DFT results

DFT-LDA gives a C-for-N substitution in BN in Fmm2 (+0.75% biaxial strain in the (010) plane, 1/12 doping) (remark: doubtful: it includes the strain energy of another functional's geometry) a substitutional energy of 4.8 eV.
r2SCAN meta-GGA predicts that InGaBP3 in P3m1 (remark: doubtful: it includes the strain energy of another functional's geometry) has a heat of formation of -0.1 eV atom⁻¹.
PBE+D3(BJ) gives TiS2 (titanium sulfide) in P-3m1 a DOS within ~0.4 eV of EF of 0.216 states/eV per atom.
DFT (PBEsol) predicts that a neutral Si vacancy defect (next to 3 Mo, 1 Nb, 5 Si and 1 W) in NbWMoSi6 (niobium tungsten molybdenum silicide) in Fmm2 (27-atom supercell) has an average outward displacement of the defect's nearest neighbors of 0.003 Å and a largest displacement magnitude among host-lattice atoms of 0.116 Å.
r2SCAN meta-GGA gives a neutral Si vacancy defect in ordered Ge0.5Si0.5O2 in Cmmm (relative to the pure elements, supercell of 24 atoms) an E_f of 15.1 eV.
HSE06@PBE predicts that the (001) face of rutile HfO2 (11.2 Å thick film) has a calculated direct gap Eg,dir of 5.140 eV. In experiments on bulk HfO2 (phase not stated), the smallest direct gap is 5.9 eV.
DFT (PBEsol) predicts that WC-type WN has an atomic volume of 10 Å^3/atom. In experiments on it, the volume is 10.23 Å³/atom (diffraction).
DFT (PBEsol) predicts that neutral B on the Ni site in Ni2B (nickel boride) in I4/mcm (24-atom supercell) has an average outward displacement of the defect's nearest neighbors of -0.028 Å and a largest displacement magnitude among host-lattice atoms of 0.267 Å.